We ran PBEsol+DMFT on Pd$_8$Fe in I4/mmm (at the lattice parameters of FeCo$_8$) and found that its largest lasting moment of a d shell in the paramagnet is 2.701 μB and its largest instantaneous moment of a d shell is 2.874 μB.

When CaPb2O5 in C2/c is calculated with mBJ (remark: doubtful), the hole mass (harmonic mean over directions) is 1.807 m_e.

When BiMgNaI$_6$ in P312 is calculated with r²SCAN, the bulk modulus is 15 GPa.

Experiment gives unstrained FeCo2Si (L2_1 full Heusler, Fm-3m) an ordered moment of 2.6 μB (for Fe, 300 K, XMCD at L2). When FeCo$_2$Si in Fm-3m (+5.4% shear, axes [001] and [110]) is calculated with PBEsol+SOC, the largest spin moment on one atom is 2.665 μB and the largest orbital moment on one atom, in size is 0.066 μB.

When AlIn$_3$As$_2$Sb$_2$ in P3m1 is calculated with MACE-MPA-0 (machine-learned potential), the elastic constant C44 is 17.16 GPa, the Poisson's ratio (Hill average) is 0.311, the Vickers hardness (empirical estimate) is 2.932 GPa, the longitudinal speed of sound in a polycrystal is 3.727 km/s, the transverse speed of sound in a polycrystal is 1.951 km/s and the elastic Debye temperature is 206.6 K.

When GaCu$_2$Fe in Fm-3m (at p = 6 GPa) is calculated with r²SCAN, the largest spin moment on one atom is 2.955 μB.

We ran SevenNet-0 (machine-learned potential) on BeHg3STe3 in R3m and found that its lowest optical phonon at the zone centre (negative if imaginary) is 15.84 cm⁻¹.

When Hf3TiRh4Ge4 in Pm is calculated with PET-OMat-S (machine-learned potential) (remark: without LO-TO splitting), the highest zone-center phonon frequency is 264 cm-1.

We ran v2-sregTM on Cd2HgS3 in I4/mmm and found that its density of states within about 0.2 eV of the Fermi level is 0.156 states/eV per atom.

We ran r2SCAN+rVV10 on MoMn3Te8 in R-3m and found that its net magnetic moment is 0.95 μB/atom.

We ran PBEsol on hexagonal β-CuCNS (+3.38% shear, axes [0001] and [11-20]) and found that its mean electron effective mass is 0.77 m_e.

As measured, SnKAs (P63mc) has an optical gap of 0.65 eV (from a Tauc plot for an indirect gap, at an unstated temperature, by diffuse reflectance). When SnKAs in P6$_3$mc is calculated with WC, the theoretical band gap is 0.34 eV.

We ran r²SCAN on MoIr3Al2 in P4/mmm and found that its volume is 13.9 Å³/atom.

When AuIr$_2$Zr in P4/mmm is calculated with r²SCAN (remark: doubtful), the elastic constant C33 is 368.8 GPa, the Poisson's ratio (Hill average) is 0.294 and the longitudinal speed of sound in a polycrystal is 4.844 km/s.

We ran r2SCAN+rVV10 on anti-CdI2-type CTa$_2$ (at p = 2.5 GPa) and found that its density of states within about 0.2 eV of the Fermi level is 0.222 states/eV per atom and its mean Fermi velocity is 5.030 10⁵ m/s.

When SbNO in Cc is calculated with AM05 (remark: doubtful: it relaxed to a cell whose proportions differ from the given one's by over 8%), the hole mass (harmonic mean over directions) is 2.334 m_e, the shear modulus (Hill average) is 9.53 GPa, the Young's modulus (Hill average) is 24.88 GPa, the Poisson's ratio (Hill average) is 0.305 and the longitudinal speed of sound in a polycrystal is 2.839 km/s.

When TaTi$_5$ in Amm2 is calculated with RPA@r2SCAN, the formation energy is 0.06 eV/atom.

We ran PBEsol on CdNi$_3$ in I4/mmm (treated as non-magnetic) and found that its volume is 12.4 Å³/atom.

We ran r2SCAN+D3(BJ) on HfVSe2Te2 in Cm and found that its bulk modulus is 32 GPa.

When Bi$_2$MgBa$_2$ in Cmc2$_1$ is calculated with LDA (remark: doubtful: it includes the strain energy of another functional's geometry), the formation energy is -0.91 eV/atom.

We ran r²SCAN on AlAg$_7$ in Fmmm (+3% shear, axes [010] and [100]) and found that its density of states within about 0.2 eV of the Fermi level is 0.272 states/eV per atom, its energy relative to the unstrained cell is 2.355 meV/atom and its shear stress is 1.516 GPa.

When W$_6$VTa in Cmmm is calculated with PBEsol+DMFT, the largest lasting moment of a d shell in the paramagnet is 0.081 μB, the largest instantaneous moment of a d shell is 1.786 μB and the mass enhancement of the quasiparticles is 1.036.

We ran r2SCAN+rVV10 on FeC$_4$O$_4$ in Ibam (uniaxial [100] strain of -1%) and found that its lattice constant a is 6.548 Å, its lattice constant b is 13.64 Å, its lattice constant c is 5.428 Å, its density is 2.300 g/cm³, its mean distance to the nearest neighbour is 1.222 Å and its shortest distance from O to its first shell of neighbours is 1.151 Å.

We ran SevenNet-0 (machine-learned potential) on Co$_{10}$TiTa in Pmmm (remark: without LO-TO splitting) and found that its highest zone-center phonon frequency is 246 cm-1.